Experiment gives Al4CaO7 (C2/c) a volume of 12.32 Å³/atom (diffraction). With PBEsol, we obtain for Al4CaO7 (space group C2/c, no. 15) an atomic volume of 12.4 Å³ per atom.

Calculations on Zn3MnN (space group P4/mmm, no. 123) with PET-OMat-S (machine-learned potential) yield an atomic volume of 13.5 Å³ per atom.

Calculations on AlIn2PSb2 (space group I-4m2, no. 119) with MACE-MPA-0 (machine-learned potential) yield a c44 of 30.34 GPa, a Hill-averaged Poisson ratio of 0.310, an estimated Vickers hardness (empirical correlation) of 3.387 GPa, a longitudinal acoustic velocity (polycrystalline average) of 4.114 km/s, a shear sound speed (polycrystalline) of 2.160 km/s and a θ_D from the mean sound velocity of 230.0 K.

With r2SCAN+D3(BJ), we obtain for Hg4STe3 (space group P3m1) an atomic volume of 32.5 Å³ per atom.